Computed values

Within B3PW91, orthorhombic W2Se3Te in Pmm2, no. 25 is found to have a computed width of the largest electronic gap close to EF of 1.843 eV and a computed E_LUMO − E_HOMO of 1.843 eV.
Within r2SCANh, a neutral Si antisite on the Ge site (Si_Ge) (site 3 of 6) in rhombohedral Ge3Si in R3m, no. 160 (cell size N_atoms = 72) is found to have a computed width of the largest electronic gap close to EF of 1.237 eV and a computed E_LUMO − E_HOMO of 1.237 eV.
Within DFT (PBEsol), a S dopant on a Te site (S_Te) (5-fold site) in a sheet of SnGeTe2 (site fraction 1/18) is found to have a computed width of the largest electronic gap close to EF of 0.686 eV and a computed E_LUMO − E_HOMO of 0.686 eV.
Within PBEsol+D3, a neutral K interstitial (K_i) in rhombohedral Cu3K2CsSb2 in R-3m, no. 166 (cell size N_atoms = 32) is found to have a computed width of the largest electronic gap close to EF of 0.595 eV and a computed E_LUMO − E_HOMO of 0.000 eV.
A neutral S vacancy (site 1 of 3) in MgGd3AlS7 in P63 (24-atom cell) was studied in DFT (PBEsol), where its computed width of the largest electronic gap close to EF equals 0.676 eV and its computed E_LUMO − E_HOMO equals 0.676 eV.
The neutral Ga vacancy (V_Ga) (site 1 of 2) in rhombohedral Al3Ga2N5 in R3m, no. 160 (cell size N_atoms = 40) was studied in HSE03, where its computed width of the largest electronic gap close to EF equals 1.022 eV, its computed E_LUMO − E_HOMO equals 0.805 eV, its M_tot per cell equals 3 μB and its largest on-site spin moment equals 0.641 μB. In the lab, Al3Ga2N5 (alloy, P63mc) shows a band gap of 5.0 eV (film, 10 K, band-edge photoluminescence peak).
Within hybrid DFT (HSE06), a Bi dopant on a Mg site (Bi_Mg) in tetragonal SnIn2MgAs4 in I-42m, no. 121 (site fraction 1/5) is found to have a computed width of the largest electronic gap close to EF of 0.659 eV and a computed E_LUMO − E_HOMO of 0.000 eV.
stannite CdCu2SiTe4 was studied in hybrid DFT (HSE06), where its computed width of the largest electronic gap close to EF equals 1.350 eV and its computed E_LUMO − E_HOMO equals 1.350 eV.